Crystal & Space group & Case & Functional & Remark & Energy of formation [eV per atom] & experiment \\
\hline
Al$_{3}$B$_{4}$N$_{5}$As$_{2}$ & No. 44 & - & r²SCAN & - & -0.63 & - \\
Mn$_{5}$Hg & No. 65 & - & MACE-MPA-0 (machine-learned potential) & - & 0.26 & - \\
Ni$_{5}$CuAl$_{4}$ & No. 123 & - & HSE & - & -0.58 & - \\
Ag$_{7}$Al$_{2}$ & No. 164 & - & GGA-PBEsol & - & -0.06 & - \\
CdPb$_{7}$Te$_{8}$ & No. 160 & - & r²SCAN & - & -0.34 & - \\
Sc$_{4}$CoPd$_{2}$Zn & No. 166 & - & r²SCAN & - & -0.61 & - \\
Zr4TaN4 & I4/m & - & DFT-LDA & doubtful: it includes the strain energy of another functional's geometry & -1.89 & - \\
BaScRhO6 & P312 & - & r²SCAN & doubtful & -1.92 & - \\
CaCdPH & No. 166 & - & MS-B86bl & doubtful: it includes the strain energy of another functional's geometry & -0.55 & - \\
BaCo$_{2}$Si & No. 194 & - & MACE-MPA-0 (machine-learned potential) & - & -0.22 & - \\
BaLi$_{2}$GeS$_{4}$ & No. 121 & - & HSE & - & -1.39 & - \\
Pd$_{2}$ScTe$_{3}$ & No. 164 & - & rVV10 & doubtful: it includes the strain energy of another functional's geometry & -0.44 & - \\
Pt$_{2}$Ni$_{9}$Ge & No. 139 & I4/mmm order with 67% unlike pairs & SevenNet-l3i5 (machine-learned potential) & - & -0.13 & - \\
Zr$_{5}$Al$_{3}$ & No. 140 & - & GAM & - & -0.39 & formation enthalpy -384 kJ/mol (Knudsen effusion) \\
NiV2Se6 & C2/m & - & optPBE-vdW & doubtful: it includes the strain energy of another functional's geometry & -0.52 & - \\
Ni$_{7}$Pt & No. 123 & - & GGA-PBEsol & - & -0.03 & - \\